First-principles data

Q: What does rSCAN give for Pt1 Se4 W1 (space group P2/m)?
A: The density of electronic states g(E) within roughly 0.2 eV on either side of the Fermi level is 0.482 states/eV per atom.

Q: What does PBEsol give for Al1 In3 N6 Y2 (space group Cm)?
A: The ΔH_f is -0.7 eV/atom.

Task: estimate the rigid-ion Morse (force field) result for calcium zirconium trioxide (space group Cm).
Answer: atomic volume 13 Å³ per atom
In experiments on CaZrO3 (Pm-3m), the volume is 12.99 Å³/atom (diffraction).

Task: estimate the MACE-MPA-0+D3(BJ) (machine-learned potential) result for Y3In4AlN8 (space group C222) (+4.5% uniaxial strain along [100]).
Answer: atomic volume 13 Å³ per atom

Q: What does PBEsol give for ordered Ge1.5Si1.5N4 (space group C2) (+4.5% (100) biaxial strain)?
A: The computed bandgap is 2.5 eV.

Q: What does WC give for Co1 Fe1 Ru1 Si1 (space group F-43m)?
A: The density of electronic states g(E) within roughly 0.2 eV on either side of the Fermi level is 0.541 states/eV per atom, the ⟨v_F⟩ is 3.009 10⁵ m/s, the spin polarization near the Fermi level is -40.39 % and the max. atomic spin moment m_s is 2.741 μ_B.

Task: estimate the r²SCAN result for As1 Bi4 I1 O4 (space group C2/m) (ε_[001] = +1.5%, uniaxial).
Answer: strain energy E_s 1.107 meV per atom and uniaxial stress (+ tensile, − compressive) 1.131 GPa

Task: estimate the PBE result for ordered Ga1.5Al0.5O3 (space group R32) (R32 site ordering, fraction of unlike pairs = 50%).
Answer: ΔH_f -2.1 eV/atom

Task: estimate the PBE result for phenacite-type trigermanium tetranitride (under uniaxial strain of +2% in the [0001] direction, other dimensions fixed).
Answer: mean nearest-neighbor separation 1.861 Å, distance from nitrogen to the closest atom in its first coordination shell 1.856 Å and maximum first-shell N–neighbour separation r_max 1.874 Å

Q: What does PET-OMat-S+D3(BJ) (machine-learned potential) give for Mo2Se3Te (space group P3m1) (-1.5% biaxial strain in the (0001) plane)?
A: The atomic volume is 20 Å³ per atom.

Task: estimate the PET-OMat-S (machine-learned potential) result for Ge1 S3 Sc2 Te1 (space group Imm2) (+1.2% (001) biaxial strain).
Answer: strain energy E_s 2.568 meV per atom and half-trace of the in-plane stress tensor (compression negative) 1.444 GPa

Q: What does MACE-MPA-0 (machine-learned potential) give for Cd1 Cu2 O4 Sn1 (space group P312)?
A: The Voigt–Reuss–Hill shear modulus is 30.48 GPa, the isotropic Young's modulus in the Voigt–Reuss–Hill (VRH) scheme is 83.14 GPa, the maximum zone-centre vibrational frequency of the computational cell is 643.1 cm⁻¹ and the ΔE vs. P-3m1 order is -183.7 meV per atom.

Q: What does PBE give for Hf1 O6 Pb1 Sr2 (space group P4/mmm)?
A: The ΔH_f is -2.5 eV/atom.

Task: estimate the GW (G0W0 from PBE) result for β-quartz GeO2 (space group P6222).
Answer: computed direct band gap 5.844 eV
In experiments on GeO2 (rutile, P42/mnm), the band gap is 4.68 eV (10 K, optical absorption).

Task: estimate the SevenNet-l3i5 (machine-learned potential) result for As1 Nb1 O6 Sr2 (space group P4/mmm) (remark: without LO-TO splitting).
Answer: top zone-centre optical mode 601 cm⁻¹

Q: What does AM05 give for N6 Nb5 (space group P6_3/mcm) (+3% (0001) biaxial strain)?
A: The density of electronic states g(E) within roughly 0.4 eV on either side of the Fermi level is 0.333 states/eV per atom.

Q: What does GW (G0W0 from PBE) give for zirconium orthogermanate (space group Cmmm)?
A: The computed bandgap is 3.1 eV.

Q: What does MACE-MPA-0 (machine-learned potential) give for Al1 Fe1 La2 O6 (space group Fm-3m)?
A: The lowest Γ-point phonon frequency excluding acoustic modes (imaginary reported as negative) is -189.8 cm⁻¹.

Q: What does r²SCAN give for TiNbAlC (space group P-3m1)?
A: The density of electronic states g(E) within roughly 0.2 eV on either side of the Fermi level is 0.288 states/eV per atom.

Q: What does PBE+D3(BJ) give for Hg6PSb (space group P-6m2)?
A: The ΔH_f is 0.3 eV/atom.

Q: What does PBEsol give for Ge4 Pd3 Pt1 (space group Pm)?
A: The density of electronic states g(E) within roughly 0.2 eV on either side of the Fermi level is 0.290 states/eV per atom.

Q: What does PBE+D3(BJ) give for Co1 H3 Sn1 (space group Cmcm) (ε_[001] = -1.5%, uniaxial)?
A: The atomic volume is 10 Å³ per atom.

Task: estimate the MACE-MPA-0 (machine-learned potential) result for Mg3ZnO4 (space group C2/m) (C2/m order with 46% unlike pairs).
Answer: atomic volume 10 Å³ per atom

Q: What does GW (G0W0 from PBE) give for CaWO4 (space group I41/a)?
A: The computed bandgap is 6.0 eV.